1. hexagonal Nb2BS (space group P63/mmc): DFT-r2SCAN atomic volume 14.2 Å3/atom
2. tetragonal MgIn2GeN4 (space group I-42m): DFT-r2SCAN atomic volume 13.6 Å3/atom
3. sapphire (Al2O3): DFT-r2SCAN atomic volume 8.5 Å3/atom; vs experiment: volume 8.47 Å³/atom (diffraction)
4. orthorhombic CsY3ThNi3C9 (space group Pmn21): DFT-r2SCAN atomic volume 15.2 Å3/atom
5. Hf2OsZn (space group P21/m): DFT-r2SCAN atomic volume 18.0 Å3/atom
6. δ-Cr: DFT-r2SCAN atomic volume 11.5 Å3/atom; vs experiment: Cr (Im-3m): volume 11.99 Å³/atom (diffraction)
7. Ca4Ag4Bi2O9 (space group P-3), no spin: DFT-r2SCAN atomic volume 16.0 Å3/atom
8. orthorhombic TmNi2OsBe2 (space group Cmmm): DFT (LDA) atomic volume 12.1 Å3/atom